crystal; symmetry; system; theory; remark; computed band gap [eV]; experiment
chalcopyrite MgSiN₂; -; -2.25% uniaxial strain parallel to [110]; HSE06@PBE; -; 4.7; unstrained MgSiN2 (wurtzite-type superstructure, orthorhombic, Pna21): band gap 5.6 eV (powder, X-ray absorption and emission spectroscopy)
Ni₂Pt₃Ge₂Si₃; #65; at 16 GPa; LDA; -; 0.0; -
Hf₂CaBaO₆; #123; -; PBE0@PBE; -; 6.1; -
ZrS₂; #29; -; GFN1-xTB (tight binding); -; 0.7; ZrS2 (P-3m1): band gap 1.68 eV (n-type)
PbZn; #51; -; BLYP; -; 0.0; -
CsCl-type BeNi; -; -; LDA; -; 0.0; -
RuTiSr₂O₆; #123; -; HSE06; -; 0.0; -
ordered Ga₁.₅Al₀.₅O₃; #8; under +4.5% shear between [100] and [010]; WC; -; 2.3; Ga1.5Al0.5O3 (alloy, monoclinic beta, C2/m): band gap 5.15 eV (film, XPS energy loss onset)
ordered AlP₀.₈As₀.₂; #82; -2% equibiaxial strain in (001); HSE06@PBE; -; 2.1; -
hexagonal La2O3; P-3m1; -3% biaxial strain in the (0001) plane; PBE0@PBE; doubtful: the step to a band edge, which was taken from another method's bands, may not hold here; 6.4; unstrained La2O3 (P-3m1): band gap 5.7 eV
ordered Si₀.₂₅Ge₀.₇₅C; #215; -3% equibiaxial strain in (111); GFN1-xTB (tight binding); -; 2.9; -
InB₇P₈; #25; -; TPSS; -; 0.0; -
ordered Hf₀.₅Ti₀.₅N; #123; +3% equibiaxial strain in (001); PBEsol; -; 0.0; -
Sr2CoVO6; P4/mmm; at 4 GPa; LDA; -; 0.0; -
ordered In₀.₂₅Al₀.₇₅As; #215; uniaxial [001] strain of +2.25%, laterally clamped; RPBE; -; 1.0; -
FePd2Pt; Fmmm; spins alternating (001) planes; PBE; -; 0.0; -
Na₆PBi; #166; +2.4% equibiaxial strain in (0001); HSE06; -; 0.4; -
RbCsSCl₆; #119; -; HSE06@PBE; -; 3.0; -
LiBiO3; R-3; -; HSE06@PBE; -; 2.4; LiBiO3 (Pccn): band gap 1.63 eV
Al₂GaScN₄; #6; +1.6% equibiaxial strain in (001); GW (G0W0@PBE); -; 4.0; -
CrFeBAs; Pmn21; on the lattice of CrFeBP; r²SCAN; -; 0.0; -
BaLaScO4; I4mm; -; HSE06; -; 4.4; -
TiSrO₃; #38; -; GW (G0W0@PBE); -; 3.6; TiSrO3 (perovskite): band gap 3.2 eV (approximate value)
KCsGe₂Br₆; #6; constrained to the CsRbGe₂Br₆ lattice; r²SCAN; -; 3.5; -
Zn₂HgMgO₄; #156; under +6.75% shear between [0001] and [11̄00]; r2SCAN0; -; 2.0; -
zinc-blende AlP; F-43m; -; PBE0; -; 3.1; band gap 2.45 eV (300 K, indirect absorption edge)
Y10Ge3Si3; P-62m; -2.25% uniaxial strain along [0001], other dimensions held; PBEsol; -; 0.0; -
tetragonal MoZnSr₂O₆; -; -; HSE06@PBE; -; 4.2; band gap 2.7 eV (powder, diffuse reflectance)
BaRbI₃; #62; -; PBEsol; -; 3.6; -
Ca₂NH; #164; -; GW (G0W0@PBE); -; 2.5; -
Cu₃Co; #12; -; r²SCAN; -; 0.0; -
ordered Sn₀.₅Ge₀.₂₅Si₀.₂₅; #160; -; TPSS; -; 0.0; -